When FeB (Cmcm) (+1% uniaxial strain along [010]) is calculated with TPSS, the net magnetic moment is 0.74 μB per atom. In experiments on unstrained FeB (Pnma), the saturation moment per atom is 0.549 μB (powder, magnetometry). When PtCo$_{3}$Ga$_{4}$ (R3) is calculated with PBEsol+SOC, the net magnetic moment is 0.23 μB per atom. When Ca$_{2}$CuF$_{8}$ (C2/m) (+3% biaxial strain in (010), no Poisson relaxation) is calculated with HSE06, the net magnetic moment is 0.09 μB per atom. We ran PBE0-1/3 on Rb$_{2}$FeBr$_{5}$ (I4mm) (remark: not the ground state) and found that its net magnetic moment is 0.62 μB per atom.